Crystal & Symmetry & Theory & Remark & Result & observed \\
\hline
calcite-type FeBO$_{3}$ & - & AM05 & - & unit-cell edge length a 4.612 Å; lattice parameter c 14.398 Å & a = 4.626, c = 14.493 Å (rhombohedral calcite structure, single crystal) \\
perovskite EuMnO$_{3}$ & - & revPBE & - & Eu spin moment 6.27 μB; Mn spin moment 2.88 μB & - \\
hexagonal La$_{2}$O$_{3}$ & P-3m1 & rVV10 & - & C33 132 GPa; C44 60.2 GPa; C66 40.0 GPa & - \\
Mn$_{4}$Nb$_{2}$O$_{9}$ & P-3c1 & HSEsol & of the electrons alone, at long wavelengths & index of refraction 2.17; linear birefringence 0.0800 & - \\